DFT results

GFN1-xTB (tight binding) run on rock-salt GaN (space group Fm3̄m, #225), +4.5% biaxial strain in the (110) plane finished: lowest optical phonon at the zone centre (negative if imaginary) = -164.4 cm⁻¹
r²SCAN run on V4W (space group R-3m) finished: lattice constant a = 4.273 Å, lattice constant c = 13.07 Å, density = 9.344 g/cm³, mean distance to the nearest neighbour = 2.587 Å
GGA-PBEsol run on Cs2PbSb2 (space group Ibam) finished: volume = 47.2 Å³ per atom
r2SCAN+SOC run on Mg4LaAl3 (space group P4/mmm) finished: volume = 24.1 Å³ per atom
r²SCAN run on rhombohedral CdAl₄As₄Se (space group R3m, #160) (remark: doubtful) finished: lattice thermal conductivity along the c axis at 300 K = 5.024 W/(m K)
r²SCAN run on Li2AuCl (space group Fm-3m) finished: energy of formation = -0.88 eV per atom
r2SCANh run on RbIO3 (space group Pmn21) finished: calculated band gap = 3.75 eV [observed: RbIO3 (R3m): optical gap = 4.0 eV (at an unstated temperature)]
PET-OMat-S (machine-learned potential) run on V5Ni (space group Cmmm), at 6 GPa finished: lowest optical phonon at the zone centre (negative if imaginary) = 149.5 cm⁻¹
LDA run on Cs3AsO4 (space group P63) finished: calculated smallest direct gap = 2.238 eV
GGA-PBEsol run on tetragonal Sc₂HfMn (space group P4/mmm, #123) finished: net moment = 0.42 μB per atom
GGA-PBEsol run on rhombohedral ScInN₂ (space group R3̄m, #166), +1.5% biaxial strain in the (0001) plane finished: volume = 12.1 Å³ per atom
HSE06 run on cubic CoPtGe (space group F4̄3m, #216) finished: bulk modulus = 196 GPa